First-principles data

hexagonal-diamond Ge [P63/mmc] by DFT (PBE) (remark: without LO-TO splitting) -> top optical phonon 284 cm-1; vs observed: highest zone-centre phonon = 299 cm⁻¹ (4-layer polytype, powder, Raman)
orthorhombic La$_{3}$ReO$_{8}$ [Cmcm, orthorhombic] by MACE-MPA-0+D3(BJ) (machine-learned potential) (remark: without LO-TO splitting) -> top optical phonon 802 cm-1
tetragonal Fe$_{2}$PtMn$_{9}$ [P4/mmm, tetragonal] by MACE-MPA-0 (machine-learned potential) (remark: without LO-TO splitting) -> top optical phonon 221 cm-1
SnO, sheet, -1% biaxial strain in its plane by DFT (PBE) (remark: doubtful: the differences between the cells may be largely numerical noise or rounding; without LO-TO splitting) -> top optical phonon 552 cm-1
CdZnO2 [P-4m2], +1.5% shear strain between [110] and [001] by DFT (LDA) (remark: without LO-TO splitting) -> top optical phonon 518 cm-1
AgHgAsTe3 [Cc] by SevenNet-l3i5 (machine-learned potential) (remark: without LO-TO splitting) -> top optical phonon 174 cm-1
trigonal HgZn$_{2}$SeTe$_{2}$ [P3m1, trigonal] by Stillinger-Weber (force field) (remark: without LO-TO splitting) -> top optical phonon 303 cm-1
monoclinic RuCoB$_{2}$ [P2$_{1}$/m, monoclinic] by MACE-MPA-0 (machine-learned potential) (remark: doubtful: it relaxed to a cell whose proportions differ from the given one's by over 8%; without LO-TO splitting) -> top optical phonon 645 cm-1